crystal; symmetry; system; theory; remark; result; experiment
NbNi2Sn; Fm-3m; (110) surface plane, 8.7 Å thick film; HSE06; -; calculated bandgap 0.00 eV; bulk NbNi2Sn (Heusler, Fm-3m): band gap 0 eV (a metal, no gap)
Ti10Ga6C; P-31m; Ge substituting for Ga, 1 in 18; BEEF-vdW; -; near-Fermi-level density of states (DOS, window half-width ≈ 0.4 eV) 0.939 states/eV per atom; -
orthorhombic perovskite lanthanum vanadium trioxide; -; Br incorporated on the O sublattice (5-fold site), sublattice concentration 1/24; r2SCAN; not the ground state; substitution energy E_sub 5.83 eV; -
Fe2HfSi2; Pbcm; (010) surface plane, 6.9 Å thick film; r2SCAN; doubtful; calculated bandgap 0.00 eV; -
NaLiSiH6; P312; neutral Na-on-Si antisite, 72-atom supercell; DD-RSH-CAM; doubtful; "total magnetic moment per cell 0.499 μ_B; maximum site-projected spin moment 0.038 μ_B"; -
Mo2VReTe8; Imm2; neutral Te vacancy (site 3 of 4), 24-atom cell; r2SCAN+rVV10; -; "average outward movement of the atoms coordinating the defect site -0.076 angstrom; maximum atomic displacement in the host lattice 0.095 angstrom"; -
CrSi; P4/nmm; -; PBEsol; -; volume 11.5 Å³/atom; CrSi (P213): volume 12.33 Å³/atom (diffraction)
Ag8Cu; R-3; -; MEAM (force field); -; volume 16.3 Å³/atom; -
SrIrZn2; P63/mmc; Au substituting for Zn, 1 in 16; r2SCAN; -; "lattice constant a 4.313 angstrom; c-axis lattice parameter 10.77 angstrom; avg. dopant–NN distance (6 neighbors) 2.725 angstrom; relative change in volume per atom 0.869 %"; -
LaPdGeP; P4/nmm; neutral P-site vacancy, 32-atom supercell; r2SCAN; -; maximum atomic displacement in the host lattice 0.326 angstrom; -
Ga3AlP3Sb; Pmm2; -; HSE12s; -; "calculated widest gap in the density of states around EF 1.412 eV; calculated energy gap between occupied and unoccupied states 1.412 eV"; -
SrBeAsH; P4/nmm; neutral Be vacancy, 32-atom cell; HSE06; -; "calculated widest gap in the density of states around EF 1.361 eV; calculated energy gap between occupied and unoccupied states 0.000 eV"; -
Sc2Ag2SnS6; C2/m; (010) surface plane, 16.7 Å thick film; HSEsol; -; calculated smallest direct gap 1.687 eV; -
Ta3TiC2Sn2; P3m1; neutral N interstitial, 32-atom cell; LDA; -; near-Fermi-level density of states (DOS, window half-width ≈ 0.4 eV) 0.473 states/eV per atom; -
Y2Sb; I4/mmm; Ge incorporated on the Sb sublattice, sublattice concentration 1/10; r2SCAN; -; near-Fermi-level density of states (DOS, window half-width ≈ 0.4 eV) 1.006 states/eV per atom; -
Co2Pt2Rh3; Cm; -; SevenNet-l3i5 (machine-learned potential); -; volume 13.8 Å³/atom; -
Ti3Sb; I4/mmm; neutral O interstitial, 36-atom cell; PBEsol+DMFT; -; "maximum dynamically screened moment of a d shell in the paramagnetic state 0.580 μ_B; largest unscreened (instantaneous) d-shell local moment 1.748 μ_B"; -
SnGeSeTe; Pm; neutral Ge-site vacancy, 32-atom supercell, elemental reference states; MACE-MPA-0 (machine-learned potential); -; E_f 0.15 eV; -
Cd4S3Se; C2/m; (010) surface, 9.6 Å film; BEEF-vdW; -; near-Fermi-level density of states (DOS, window half-width ≈ 0.2 eV) 0.168 states/eV per atom; -
TiPtSTe3; P3m1; -; r2SCAN+D3(BJ); -; "lattice constant a 3.846 angstrom; c-axis lattice parameter 11.67 angstrom"; -
TiNb3B4; Pmm2; -; r2SCAN; -; "lattice constant a 3.138 angstrom; unit cell dimension b 3.281 angstrom; c-axis lattice parameter 8.705 angstrom"; -
MgMoPt6; P4/mmm; -; r2SCAN; -; "lattice constant a 3.930 angstrom; c-axis lattice parameter 7.878 angstrom"; -
Ag3SiTe4; I-42m; -; r2SCAN+D3(BJ)-ATM; -; volume 30.1 Å³/atom; -
RbInBiH; R3m; neutral Bi-site vacancy, 32-atom supercell; optB86b-vdW; doubtful: the moment doesn't fit the electron count, so bands are partly filled on this k-mesh; "total magnetic moment per cell 0.550 μ_B; maximum site-projected spin moment 0.043 μ_B"; -
Sr2MnReSi2; P-4m2; -; HSE06; -; volume 24.9 Å³/atom; -
Sc2TiZnN; P2/m; In incorporated on the Zn sublattice, sublattice concentration 1/6; r2SCAN; -; near-Fermi-level density of states (DOS, window half-width ≈ 0.4 eV) 0.515 states/eV per atom; -
Sr2PdAg; Fm-3m; (110) surface plane, 7.9 Å thick film; rev-vdW-DF2; -; near-Fermi-level density of states (DOS, window half-width ≈ 0.2 eV) 0.471 states/eV per atom; -
calcium fluosilicate (CaSiF6); R-3; neutral Ca-site vacancy, 32-atom supercell; DD-r2SCANH; -; total magnetic moment per cell 2 μ_B; -
Nb2Co3Ag; Ama2; -; PET-OMat-S (machine-learned potential); -; frequency of the lowest Γ-point optical mode (negative values denote imaginary frequencies) 73.51 1/cm; -
Y2BiO2; I4/mmm; Re substituting for Y, 1 in 10; r2SCAN+D3(BJ)-ATM; -; "near-Fermi-level density of states (DOS, window half-width ≈ 0.4 eV) 0.194 states/eV per atom; electron spin polarization in an energy window around EF -16.01 %; total magnetic moment per cell 1.054 μ_B; maximum site-projected spin moment 0.730 μ_B"; -
In2MnTeO8; Cmmm; -; HSE06; -; "lattice constant a 6.551 angstrom; unit cell dimension b 6.924 angstrom; c-axis lattice parameter 6.164 angstrom"; -
NiAs-type titanium monosulphide; -; Ru incorporated on the Ti sublattice, sublattice concentration 1/18; HISS; -; near-Fermi-level density of states (DOS, window half-width ≈ 0.4 eV) 0.450 states/eV per atom; -